Formula  Symmetry  Case  Theory  Remark  Result  experimental value
TaNb6Pd  Pm-3  -  r2SCAN+SOC  -  density of states within about 0.2 eV of the Fermi energy 1.321 states/eV per atom  -
CsHS  P21/m  -  HSE  -  cell volume per atom 31.8 Å³/atom  -
In4P3Sb  P3m1  -  MACE-MPA-0 (machine-learned potential)  -  E_form -0.17 eV/atom  -
B4P3Sb  Amm2  +0.75% strain applied along the [001] axis  r²SCAN  -  minimum optical phonon frequency ω_min at the Γ point (imaginary modes negative) 138.9 cm⁻¹; isotropic average of the lattice thermal conductivity tensor at 300 K 153.4 W m⁻¹ K⁻¹; average lattice thermal conductivity of the isotopically pure crystal at 300 K 173.5 W m⁻¹ K⁻¹  -
In5P2Sb3  I-4m2  -  PET-OMat-S+D3(BJ) (machine-learned potential)  -  compression modulus 49 GPa  -
Hf2SeS  Imma  -  PET-OMat-S (machine-learned potential)  -  compression modulus 60 GPa  -
RuO2  P42/mnm  +1% biaxial strain in the (110) plane  HSE  -  density of states within about 0.2 eV of the Fermi energy 0.191 states/eV per atom  -
Cd2SeTe  R3m  -1% strain applied along the [0001] axis  r²SCAN  -  length of lattice vector a 4.504 angstrom; cell parameter along the c axis 21.78 angstrom; density 5.618 g/cc; nearest-neighbor distance averaged over all atoms 2.700 angstrom; shortest bond length from Se to its first coordination sphere 2.649 angstrom; longest Se bond length in the first coordination shell 2.708 angstrom  -
PdGaAl  F-43m  -  HSE  -  minimum optical phonon frequency ω_min at the Γ point (imaginary modes negative) 176.5 cm⁻¹  -
Gd3ScO  Pm-3m  at 6 GPa  GGA-PBEsol  not the ground state  minimum optical phonon frequency ω_min at the Γ point (imaginary modes negative) 101.2 cm⁻¹  -
HfNb2Mo  Immm  -  PET-MAD-S 1.6 (machine-learned potential)  -  Voigt–Reuss–Hill shear modulus 53.98 GPa; VRH-averaged elastic modulus E 143.2 GPa; νH 0.327; longitudinal sound velocity vl (polycrystalline) 4.505 km s⁻¹; transverse wave speed cT in a polycrystalline solid 2.286 km s⁻¹; elastic Debye temperature θD 288.4 K  -
Al2B2P3As  P3m1  under +4.5% shear between [0001] and [11-20]  BEEF-vdW  -  strain energy Es 4.810 meV per atom; stress in shear 2.036 GPa  -
hexagonal Mn3Ge  -  ε_biax = +2.4% in the (11-20) plane  HSE  -  cell volume per atom 17.0 Å³/atom  -
Sc2Co4BCSi2  Amm2  -  r2SCAN+rVV10  -  E_form -0.54 eV/atom  -
Sc2Te3  R-3c  -  GGA-PBEsol  -  elastic constant C33 86.90 GPa; elastic constant C44 32.76 GPa; νH 0.296; longitudinal sound velocity vl (polycrystalline) 3.966 km s⁻¹; transverse wave speed cT in a polycrystalline solid 2.135 km s⁻¹; elastic Debye temperature θD 230.4 K  -
LaFe2C2  I4/mmm  ε_biax = +1.5% in the (001) plane  r²SCAN  -  length of lattice vector a 3.492 angstrom; cell parameter along the c axis 10.24 angstrom; density 7.301 g/cc; nearest-neighbor distance averaged over all atoms 2.145 angstrom; shortest bond length from C to its first coordination sphere 1.924 angstrom; longest C bond length in the first coordination shell 1.924 angstrom  -
TiTaWMo  Cmm2  -  AM05  -  density of states within about 0.2 eV of the Fermi energy 1.093 states/eV per atom; Fermi velocity averaged over the Fermi surface 3.823 10⁵ m/s  -
Ni2CuSn  I-4m2  -  r²SCAN  -  density of states within about 0.2 eV of the Fermi energy 0.572 states/eV per atom; Fermi velocity averaged over the Fermi surface 5.565 10⁵ m/s; direction-averaged Drude plasma frequency 6.259 eV; ωp (basal plane) 6.183 eV; ωp ∥ c 6.409 eV; directionally averaged resistivity–mean free path product 7.441 10⁻¹⁶ Ω m²  -
CaNiGeSi2  I4mm  -  optB88-vdW  -  E_form -0.45 eV/atom  -
Ti3Ru2Ga  P4/mmm  -  vdW-DF-cx  -  density of states within about 0.2 eV of the Fermi energy 0.635 states/eV per atom  -
BaAsO3  Fm-3m  -  GGA-PBEsol  -  compression modulus 149 GPa  -
TiRhBi  F-43m  -  r²SCAN  -  elastic constant C44 44.76 GPa; νH 0.350; longitudinal sound velocity vl (polycrystalline) 4.492 km s⁻¹; transverse wave speed cT in a polycrystalline solid 2.157 km s⁻¹; elastic Debye temperature θD 265.0 K  -
Ni2CuAl  I4/mmm  -  HSE  -  E_form -0.39 eV/atom  Ni2CuAl (alloy, Pm-3m): formation enthalpy -155.6 kJ/mol (high-temperature direct reaction calorimetry)
Zn2Sn2SbP3  C2  -  GGA-PBEsol  -  calculated bandgap 0.27 eV  -